Mg2Cd2HgSeTe4 in Cm by SCAN+rVV10 -> volume 33 Å^3/atom
TaNi6Sn in P4/mmm, +1% biaxial strain in the (110) plane by PET-OMat-S (machine-learned potential) (remark: without LO-TO splitting) -> maximum zone-center phonon frequency (no LO-TO splitting) 242 cm-1
KAgCdSeS in P-1 by LDA (remark: doubtful: it includes the strain energy of another functional's geometry) -> mixing energy relative to KAgCdSe₂ and KAgCdS₂ in the P2/c structure -0.374 meV/atom
RbN₃ in R-3m, on the lattice of KN3 by GW (G0W0@HSE06) -> theoretical direct gap Eg,dir 7.545 eV
SrAl in Cmcm by r2SCAN -> volume 34 Å^3/atom
Ba2SrCa7Mg2 in I4mm by r2SCAN -> volume 44 Å^3/atom
Cs₂MgPbSe₄ in I-42m by PBEsol -> hole effective mass mh* harmonically averaged over directions 0.551 m₀, G_VRH 10.29 GPa, VRH Young's modulus 26.37 GPa, C11 36.04 GPa, C12 9.35 GPa
C15 NbCr₂, -1.6% uniaxial strain along [001] by r2SCAN -> volume 14 Å^3/atom [experimental value: unstrained NbCr2 (Fd-3m): volume 14.13 Å³/atom (diffraction)]
BaMnGe in P4/nmm, at 1 GPa by r2SCAN (remark: doubtful: it relaxed to a cell whose proportions differ from the given one's by over 8%) -> min. optical phonon freq. at Γ (imag. as negative) 63.41 cm-1
Zr₃S₃SeTe₂ in Cm, +1.5% biaxial strain in the (001) plane by r2SCAN+D3(BJ) -> distance from zirconium to the furthest atom in its first coordination sphere 2.961 angstrom, strain perpendicular to the (001) plane -0.795 %
Ti₃VAl₂N₂ in P3m1 by r2SCAN -> heat of formation -1.2 eV atom⁻¹
YAlP₂ in P3m1 by r2SCAN (remark: doubtful) -> hole effective mass mh* harmonically averaged over directions 1.228 m₀
CuNiZn2 in P4/mmm by PBEsol+SOC -> DOS within ~0.2 eV of EF 0.403 states/eV per atom
MoRh₂Zn in P4/mmm by r2SCAN -> DOS within ~0.2 eV of EF 0.549 states/eV per atom, average band velocity magnitude at EF 5.926 10⁵ m/s, intraband plasma frequency ωp (isotropic average) 6.525 eV, in-plane Drude plasma frequency 6.626 eV, c-axis Drude plasma frequency 6.316 eV, orientation-averaged ρλ product 7.615 10⁻¹⁶ Ω m²
CaYIr₂Ga in Imm2, +1.5% shear strain between [001] and [100] by PBEsol -> min. optical phonon freq. at Γ (imag. as negative) 89.59 cm-1
TiPdNiSi in F-43m by AM05 -> DOS within ~0.2 eV of EF 0.642 states/eV per atom, average band velocity magnitude at EF 3.027 10⁵ m/s
RuPtGaAl in F-43m by N12 -> heat of formation -0.7 eV atom⁻¹
rhombohedral Al₄C₃, -4.5% uniaxial strain along [1-100] by r2SCAN -> volume 11 Å^3/atom [experimental value: unstrained Al4C3 (R-3m): volume 11.42 Å³/atom (diffraction)]
Mo₃SSe₄Te in Cm, -2.4% biaxial strain in the (100) plane by LDA -> theoretical bandgap energy 0.7 eV
Cs₂NaWF₆ in Fm-3m by r2SCAN+D3(BJ)+SOC -> volume 17 Å^3/atom
CsRbHCl in R3m, +1.6% biaxial strain in the (0001) plane, other dimensions held by HSE06 -> mean nearest-neighbor separation 3.251 angstrom, min. Rb–1NN distance 3.198 angstrom, distance from rubidium to the furthest atom in its first coordination sphere 3.329 angstrom
SbAs₃O₄F₄ in P1 by SevenNet-0+D3(BJ) (machine-learned potential) -> heat of formation -1.7 eV atom⁻¹
Ta₂Mo in P4/nmm by EAM (force field) -> min. optical phonon freq. at Γ (imag. as negative) 75.11 cm-1
Ga3AlN4 in R3m by HSE06 (remark: without LO-TO splitting) -> maximum zone-center phonon frequency (no LO-TO splitting) 795 cm-1